compound & space group & case & measured & method & remark & result \\
\hline
ordered In$_{0.125}$Al$_{0.875}$N & #156 & -2% (10$\bar{1}$0) biaxial strain & - & GGA-PBEsol & doubtful & energy relative to the unstrained structure 10.69 meV per atom \\
ordered Ta$_{0.5}$Nb$_{0.5}$P & #44 & -1.2% (010) biaxial strain & - & GGA-PBE & - & lattice parameter along the a axis 3.293 angstrom; length of lattice vector b 3.382 angstrom; lattice constant c 11.29 angstrom; density 8.872 g/cm³; mean nearest-neighbour (NN) spacing 2.523 angstrom; d$_{min}$(Ta–first shell) 2.531 angstrom \\
Sn$_2$HfZrO$_6$ & #123 & - & - & HSEsol & - & calculated electronic band gap 2.6 eV \\
SrCaW2Se6 & P4/mmm & - & - & AM05 & doubtful & DOS within ~0.2 eV of E$_F$ 0.405 states/eV per atom \\
YTeI & - & ultrathin sheet & - & PW91 & doubtful & VBM depth below vacuum 6.3 eV \\
Mg$_2$SnS$_3$ & #71 & - & - & PBE+D3(BJ) & - & ΔH$_f$ -1.1 eV/atom \\
Zr$_2$NbCN$_2$ & #6 & - & - & rVV10 & - & calculated electronic band gap 0.0 eV \\
Sr2MgB2O6 & C2/m & - & volume 11.35 Å³/atom (113 K, diffraction) & WC & - & atomic volume 11 Å³ per atom \\
BaCr$_2$Sb$_2$O$_7$ & #5 & - & - & PBE+U & - & magnetic moment 0.0 μ_B/atom \\
HfCoVSi$_2$ & #119 & - & - & GGA-PBE & - & magnetic moment 0.4 μ_B/atom \\
wurtzite cadmium oxide & - & - & CdO (halite, Fm-3m): bulk modulus 148 GPa (static compression) & PET-OMAD-S (machine-learned potential) & - & bulk modulus 102 GPa \\
ZnSnCSe & #24 & -0.75% [010] uniaxial strain & - & PBEsol+U & - & energy relative to the unstrained structure 0.219 meV per atom; applied uniaxial stress (σ > 0 for tension) -0.488 GPa \\
B1 lanthanum arsenide & - & - & bulk modulus 92 GPa & LDA & - & bulk modulus 76 GPa \\
ordered Sn$_{0.2}$Si$_{0.8}$C & #156 & - & - & PBE0@PBE & - & calculated electronic band gap 2.3 eV \\
ordered Sb$_2$Se$_{0.5}$Te$_{2.5}$ & - & ultrathin sheet, +2% in-plane biaxial strain & - & GGA-PBE & - & min. optical phonon freq. at Γ (imag. as negative) 34.46 cm^-1 \\
Mo2Ru3Co & Cm & - & - & GGA-PBE & - & lattice parameter along the a axis 9.807 angstrom; length of lattice vector b 2.744 angstrom; lattice constant c 6.401 angstrom; density 11.02 g/cm³; mean nearest-neighbour (NN) spacing 2.630 angstrom; lattice parameter β (conventional cell) 104.2 degrees \\